According to DFT-PBEsol, tetragonal Ti$_2$WPb [P4/nmm] has a magnetic moment of 0.0 μB per atom. At the DFT-r2SCAN level, rhombohedral Mg$_2$Hf$_3$N$_2$ [R$\bar{3}$m] shows a magnetic moment of 0.0 μB per atom. At the r²SCAN+rVV10 level, the monoclinic CsW$_2$ReTe$_3$ (101) surface [P2$_1$/m] shows a surface energy of 0.3 J/m². At the r²SCAN+rVV10 level, orthorhombic Ra$_6$AgS$_5$ [Cmcm] shows a density of 6.21 g/cm³, an energy above competing phases of 17 meV/atom, a cohesive energy of 4.30 eV/atom and a states at Fermi level of 0.28 per eV per atom. At the a learned potential, quasi-harmonic to first order, on a structure that the potential relaxed and DFT didn't level, MgSc6C2O6 [Fm-3m] shows a thermal expansion along c at 300 K by a learned potential of 9.1 10⁻⁶/K. At the DFT-r2SCAN level, trigonal Ba$_2$PdPt [P$\bar{3}$m1] shows a density of 7.79 g/cm³, an energy above competing phases of -8 meV/atom, a cohesive energy of 4.21 eV/atom and a states at Fermi level of 0.25 per eV per atom. According to DFT-r2SCAN, Ti12Co14Al33 [R3m] has a density of 4.67 g/cm³, an energy above competing phases of 45 meV/atom, a cohesive energy of 4.56 eV/atom and a states at Fermi level of 0.50 per eV per atom. According to DFT-HSE06, B6Ba8N12Zn [Fd-3m, no. 227] has a formation energy of -1.0 eV per atom. At the DFT-r2SCAN level, orthorhombic ScAl$_4$P$_5$ [Cmc2$_1$] shows a bulk modulus of 84 GPa. According to DFT-r2SCAN, monoclinic La$_2$ScZr$_4$S$_{10}$ [C2/m] has a formation energy of -2.1 eV per atom. According to r²SCAN+rVV10, the hexagonal LaOs$_2$B$_2$ (10$\bar{1}$0) surface [P6$_2$22] has a surface energy of 2.0 J/m². At the DFT-r2SCAN level, the (100) surface of rock-salt ScP [Fm-3m] shows a work function of 4.4 eV. At the DFT-HSE06 level, V2O5 [C2] shows a computed least direct gap of 2.49 eV. Measurements on V2O5 (Pmmn) find a smallest direct gap of 2.3 eV (powder, diffuse reflectance). According to DFT-r2SCAN, orthorhombic CsZr$_4$Ga$_2$Sn$_2$ [Cmmm] has a formation energy of -0.5 eV per atom. At the r²SCANh level, monoclinic WSb$_2$O$_6$ [P2$_1$] shows a magnetic moment of 0.0 μB per atom. According to DFT-PBEsol, NaLaTa2O7 [Imma] has a shear modulus of 101 GPa and a Young's modulus of 248 GPa. At the a learned potential, on a structure that the potential relaxed and DFT didn't level, Hf13Mo3N16 [R3m] shows a volume by a learned potential, on a structure that it relaxed and DFT didn't of 11.28 Å³ per atom, a formation energy by a learned potential, on a structure that it relaxed and DFT didn't of -1.595 eV per atom and an energy above rivals by a learned potential, on a structure that it relaxed and DFT didn't of 60 meV per atom. At the DFT-r2SCAN level, hexagonal Hf$_2$Os$_3$Si [P6$_3$/mmc] shows a bulk modulus of 258 GPa. At the DFT-r2SCAN level, trigonal Nd$_6$CO$_7$ [P312] shows a volume of 18 Å³ per atom. At the DFT-r2SCAN level, tetragonal Rh$_2$HfIn [I4/mmm] shows a volume of 17 Å³ per atom. According to DFT-r2SCAN, tetragonal Nb$_4$SiSeS$_3$ [I4/mcm] has a magnetic moment of 0.0 μB per atom. According to optB86b-vdW, HgMoTe2 [P-6m2] has a formation energy of -0.2 eV per atom. At the r²SCAN+rVV10 level, B2 ThTe shows a formation energy of -1.3 eV per atom. According to DFT-PBEsol, hexagonal SrAgSi [P$\bar{6}$m2] has a computed band gap of 0.0 eV.